{"compound": "BaPbZr2O6", "space_group": "P4/mmm", "system": "-0.5% isotropic strain within the (001) plane", "method": "HSE06@PBE", "theoretical band gap [eV]": 4.66}
{"compound": "antimony tetroxide", "space_group": "Fm-3m", "system": "at a pressure of 16 GPa", "method": "optB88-vdW", "theoretical band gap [eV]": 0.00, "measured": "SbO2 (Pna21) at ambient pressure: band gap 3.26 eV (powder, UV-vis absorption at room temperature)"}